crystal  symmetry  case  theory  volume [Å³ per atom]  measured
Y₂C  R3̄m, rhombohedral  +3% biaxial strain in the (0001) plane  DFT (LDA)  23  unstrained Y2C (R-3m): volume 22.71 Å³/atom (diffraction)
tetragonal SiS₂  -  -  PBE+D3(BJ)  21  volume 21.34 Å³/atom (diffraction)
tetragonal PbTiO₃  -  +2.4% biaxial strain in the (001) plane  DFT (PBEsol)  13  unstrained PbTiO3 (P4mm): volume 12.68 Å³/atom (298 K, diffraction)
BaAuP  P6₃/mmc, hexagonal  -  PET-OMAD-S (machine-learned potential)  25  -
HfNi2Ga  Fm-3m  -  r2SCAN+rVV10  13  volume 13.81 Å³/atom (diffraction)
Zn2SeTe  P-4m2  at 6 GPa  DFT (LDA)  23  -
ScAuSn  P6₃/mmc, hexagonal  -  DFT (r2SCAN)  21  ScAuSn (F-43m): volume 22.04 Å³/atom (diffraction)
Nb₂CS MAX phase  -  -  PET-OMat-S (machine-learned potential)  14  -
fluorite-type AuGa₂  -  -1.5% biaxial strain in the (001) plane  DFT (PBEsol)  19  unstrained AuGa2 (Fm-3m): volume 18.57 Å³/atom (diffraction)
NbRuCo2  P4/mmm  -  SevenNet-l3i5 (machine-learned potential)  13  -
C₃Si₅  P4̄m2, tetragonal  -  DFT (LDA)  12  -
Rb₂NaInF₆  Fm3̄m, cubic  -  DFT (LDA)  15  -